{"formula": "orthorhombic vanadium diselenide (VSe2)", "sg": "Cmce", "xc": "rVV10", "magnetic moment [μB per atom]": 0.31}
{"formula": "Sc3PdGe3", "sg": "C2/m", "xc": "PBEsol", "atomic volume [Å³ per atom]": 18.0}
{"formula": "trigonal WTiSi2C4", "sg": "P3m1", "xc": "r2SCAN", "DOS near E_F (about ±0.2 eV) [states/eV per atom]": 0.284}
{"formula": "hexagonal Ti3Ir2NiSi3", "sg": "P-62m", "xc": "PBEsol", "compression modulus [GPa]": 212}
{"formula": "rhombohedral Pd3NiSe6", "sg": "R3", "case": "V_{Se}[0] (site 1 of 2), 30-atom supercell", "xc": "r2SCAN", "DOS near E_F (about ±0.4 eV) [states/eV per atom]": 0.536}
{"formula": "orthorhombic Ba5SrTi4O14", "sg": "Amm2", "xc": "r2SCAN", "remark": "doubtful", "m_h* (harmonic average over directions) [m_e]": 1.432}
{"formula": "BaAg3In", "case": "(100)-cut slab, t ≈ 8 Å, outermost Ag atoms replaced with Cu", "xc": "r2SCAN", "DOS near E_F (about ±0.2 eV) [states/eV per atom]": 0.509}
{"formula": "hexagonal Sc4InGeC2", "sg": "P-6m2", "xc": "PBEsol", "elastic stiffness c33 [GPa]": 201.6, "elastic stiffness c44 [GPa]": 54.19, "Poisson's ratio (Voigt–Reuss–Hill average)": 0.227, "longitudinal sound velocity v_l (polycrystalline) [km s⁻¹]": 6.263, "aggregate shear-wave velocity V_S [km s⁻¹]": 3.723, "Θ_D (elastic) [K]": 476.0}
{"formula": "tetragonal In4AlSb5", "sg": "I-4", "xc": "HSE06", "calculated occupied-unoccupied gap [eV]": 0.712}
{"formula": "tetragonal NbNiGe(001) surface", "sg": "I4/mmm", "case": "6.4-Å-thick slab", "xc": "PBEsol", "surface energy per unit area [J/m2]": 2.26}
{"formula": "orthorhombic Ga3NPSb(100) surface", "sg": "Imm2", "case": "5.5-Å-thick slab", "xc": "LDA", "remark": "doubtful", "vacuum work function [eV]": 4.82}
{"formula": "Mn4GeS8", "sg": "F-43m", "case": "(001) surface, 13.9 Å film", "xc": "r2SCAN+rVV10", "remark": "doubtful: it includes the strain energy of another functional's geometry", "surface energy per unit area [J/m2]": 0.35}
{"formula": "rhombohedral Mg4Rh2AuCu", "sg": "R-3m", "xc": "GAM", "DOS near E_F (about ±0.4 eV) [states/eV per atom]": 0.399}
{"formula": "orthorhombic In5As4Sb(100) surface", "sg": "Imm2", "case": "8.7-Å-thick slab", "xc": "HISS+SOC", "calculated minimum vertical band gap [eV]": 1.587}
{"formula": "orthorhombic Co6HfTi2Si6", "sg": "Fmmm", "xc": "r2SCAN+rVV10", "DOS near E_F (about ±0.4 eV) [states/eV per atom]": 0.510}
{"formula": "Cd2Hg4Se3Te3", "sg": "Cm", "case": "neutral Hg vacancy (next to 1 Se and 3 Te), 36-atom cell", "xc": "r2SCAN", "average outward breathing displacement of the defect's nearest neighbours [Å]": -0.308, "maximum atomic displacement in the host lattice [Å]": 0.336}
{"formula": "monoclinic silicon diselenide (SiSe2)", "sg": "P21/c", "xc": "HSE06+D3(BJ)", "formation energy [eV/atom]": -0.49, "lab value": "SiSe2 (phase not stated): formation enthalpy = -177.6 kJ/mol (single crystal, 298.15 K, fluorine combustion calorimetry)"}
{"formula": "monoclinic magnesium pyrovanadate (Mg2V2O7)", "sg": "C2/m", "case": "(110) slab, 15.1-Å-thick slab", "xc": "MS1", "ionization potential [eV]": 7.63}
{"formula": "tetragonal EuNiGe3", "sg": "I4mm", "xc": "HSE06", "calculated band gap [eV]": 0.00, "lab value": "band gap = 0 eV (metallic, no gap)"}
{"formula": "monoclinic Cd3S2O", "sg": "Cc", "xc": "HSE06", "mean interatomic distance between oxygen and its 4 nearest neighbouring atoms [Å]": 2.234, "mean interatomic distance between sulfur and its 4 nearest neighbouring atoms [Å]": 2.546}
{"formula": "TaNb2Ge6", "sg": "C222", "xc": "HISS", "DOS near E_F (about ±0.4 eV) [states/eV per atom]": 0.264}
{"formula": "hexagonal Hf3Pd2CuZn3", "sg": "P-62m", "case": "In_{Zn}, doped with 11.1% indium", "xc": "PBEsol", "DOS near E_F (about ±0.4 eV) [states/eV per atom]": 0.578}
{"formula": "Sc3RhGaAl2Sn2", "case": "(010)-cut slab, ~12 Å slab cut parallel to the {10-10} planes of the hexagonal parent structure", "xc": "BEEF-vdW", "vacuum work function [eV]": 3.92}
{"formula": "Co3GaAl2", "sg": "P4/mmm", "case": "(110) surface, 4.0 Å film", "xc": "PBEsol", "average nearest-neighbor distance ⟨d_NN⟩ [Å]": 2.458, "slab thickness between the outermost nuclei [Å]": 2.621, "minimum distance between any two atoms [Å]": 2.454}